Simulation summary

crystal & space group & case & method & remark & result & experiment \\
\hline
AsFeGa2S3 & No. 8 & - & AM05 & not the ground state & density of states within about 0.2 eV of the Fermi level 0.586 states/eV per atom; spin polarisation near the Fermi level -36.06 %; largest spin moment on one atom 3.333 μB & - \\
Hf2MoPd & P4/mmm & - & DFT (PBEsol) & - & bulk modulus 170 GPa & - \\
hcp Cd & - & - & N12 & - & volume 21.6 Å³ per atom & volume 21.59 Å³/atom (diffraction) \\
AlBNP & No. 156 & - & PET-MAD-S 1.6+D3(BJ) (machine-learned potential) & - & volume 11.3 Å³ per atom & - \\
Hf2NTi & No. 71 & - & DFT (PBEsol) & - & density of states within about 0.2 eV of the Fermi level 0.602 states/eV per atom; mean Fermi velocity 3.350 10⁵ m/s; shear modulus (Hill average) 85.10 GPa; Young's modulus (Hill average) 217.9 GPa; Drude plasma energy (mean over directions) 3.717 eV; resistivity times mean free path, ρλ (mean over directions) 14.72 10⁻¹⁶ Ω m² & - \\
Cu2Ni & No. 139 & uniaxially strained by -1.6% along [110] & hybrid DFT (HSE06) & without LO-TO splitting & highest zone-center phonon frequency 243 cm⁻¹ & - \\
ordered Sn0.5Ge0.5 & No. 164 & at 1 GPa & optB88-vdW & - & volume 30.2 Å³ per atom & - \\
ordered TiAgCuIn0.5Al0.5 & No. 115 & - & BEEF-vdW & - & volume 16.4 Å³ per atom & - \\
Cu2GaMn & No. 225 & - & hybrid DFT (HSE06) & - & calculated band gap 0.00 eV & - \\
HfO7Si2V & No. 5 & at 4.5 GPa & DFT (r2SCAN) & - & lowest optical phonon at the zone centre (negative if imaginary) 133.5 cm⁻¹ & - \\
Al2In2Sb5Tl & No. 44 & at 3 GPa & hybrid DFT (HSE06) & - & calculated smallest direct gap 0.848 eV & - \\
C3FLa2LiO9 & No. 187 & - & DFT (PBEsol) & doubtful & hole mass (harmonic mean over directions) 1.876 m_e & - \\